According to GGA-PBEsol, PbAgBrCl2 in Pm, No. 6 has a computed band gap of 2.22 eV. In the lab, Sr2SnO4 (Cmce) shows an optical gap of 4.6 eV (roughly, at an unstated temperature, by optical absorption). According to DD-r2SCANH, Sr2SnO4 in Cmce has a computed band gap of 5.99 eV. At the GGA-PBEsol level, HfSi3CGe3 in R3m, No. 160 shows a lowest optical phonon at the zone centre (negative if imaginary) of 49.04 cm⁻¹. According to r²SCAN, V3PtS3Se5 in P3m1 (remark: doubtful: it includes the strain energy of another functional's geometry) has an energy of formation of -0.77 eV/atom.